| compound | space group | system | functional | result | lab value |
|---|---|---|---|---|---|
| indium antimonate | I41md | - | r²SCAN | calculated lowest direct bandgap 1.15 eV | - |
| IrAl4 | C2/m | wavelength: 633, thickness: 10 | r²SCAN, from the optical spectrum | plasma frequency of the Drude term 4.48 eV | - |
| La3BiFe4O12 | R3 | - | r²SCAN+U | net magnetization 0.00 μB per atom | - |
| CdIn2Sn | P4/mmm | (100) surface | r²SCAN | surface formation energy 0.38 J m⁻² | - |
| Ca4SbBr5 | Cmmm | carriers: holes | PBEsol, with HSE06's band energies | μ_p along the axis of maximum hole mobility, from full matrix elements 27 cm²/Vs; product of the hole mobility and the 3/2 power of the relative DOS effective mass 25 cm²/Vs; hole momentum relaxation time 6 fs; absolute value of the Seebeck coefficient S at p = 10¹⁸ cm⁻³ (p-type, same model) 480 uV/K; HSE06 valence-band density-of-states mass 1.39 m₀ | - |
| K2V4O10(TeO3) | P1 | - | HSEsol | average volume per atom 18.1 Å³/atom | - |
| MgMnTeO6 | P-31c | - | HSE06 | calculated VBM–CBM gap 4.25 eV | - |
| L10 FeNi | - | - | r²SCAN | site magnetic moment (max.) 2.95 μ_B; μ_0M_s 1.85 T; magnitude of the spin polarization at the Fermi level 55 %; ferromagnetic stabilization energy relative to the lowest competing magnetic order 137 meV per magnetic atom | Fe0.5Ni0.5 (alloy, Fm-3m): ordered moment 2.54 μB (single crystal, for Fe, 300 K, disordered, neutron scattering); FeNi (fcc, Fm-3m): saturation magnetisation 1.6 T |
| germanium monoselenide | Pmc21 | no spin | optB86b-vdW | average volume per atom 23.8 Å³/atom | GeSe (Pnma): volume 22.91 Å³/atom (diffraction) |
| LuAuGe | F-43m | - | r²SCAN | K_0 101 GPa | - |
| (100) ordered CuIn0.5Al0.5Se1.5S0.5 surface | P1 | - | r²SCAN | surface formation energy 0.44 J m⁻² | - |
| Ni2MnO4 | Cmmm | temperature: 300 | r²SCAN+U | Γ_4ph/Γ_total of heat-carrying phonons at 300 K (r2SCAN+U, BTE) 4.2 %; MFP above which phonons contribute half of κ_L at 300 K from the Boltzmann transport equation with r²SCAN+U 47.1 nm | - |